DFT results

- TiZrHfSiO$_{8}$ in #119: DFT-PBE volume 11.8 Å³ per atom
- MgZn4O5 in I4/mmm: MACE-MPA-0+D3(BJ) (machine-learned potential) volume 9.9 Å³ per atom
- Mo$_{8}$Ta$_{2}$Ge$_{3}$Si$_{3}$ in #5: DFT-r2SCAN volume 15.0 Å³ per atom
- rock-salt RbH in Fm-3m: DFT-PBEsol volume 26.0 Å³ per atom [experiment: volume 27.35 Å³/atom (298 K, diffraction)]
- CoSe in P4/nmm: PBE+D3(BJ) volume 16.9 Å³ per atom [experiment: CoSe (P63/mmc): volume 15.12 Å³/atom (diffraction)]
- CsRbZrF6 in P-3m1: DFT-r2SCAN volume 18.4 Å³ per atom
- MoW$_{2}$Si$_{3}$Ge$_{3}$ in #5: PET-MAD-S 1.6 (machine-learned potential) volume 14.1 Å³ per atom
- TiMoN2 in P-3m1: PET-OMat-S (machine-learned potential) volume 9.9 Å³ per atom
- β-ZrNCl: SevenNet-0+D3(BJ) (machine-learned potential) volume 17.5 Å³ per atom [experiment: volume 17.29 Å³/atom (diffraction)]
- zinc blende ZnS in F-43m: PET-OMat-S+D3(BJ) (machine-learned potential) volume 19.5 Å³ per atom [experiment: volume 19.78 Å³/atom (diffraction)]
- ZnCdSSe in #156: Stillinger-Weber (force field) volume 23.6 Å³ per atom
- CuNi in #12: MEAM (force field) volume 11.3 Å³ per atom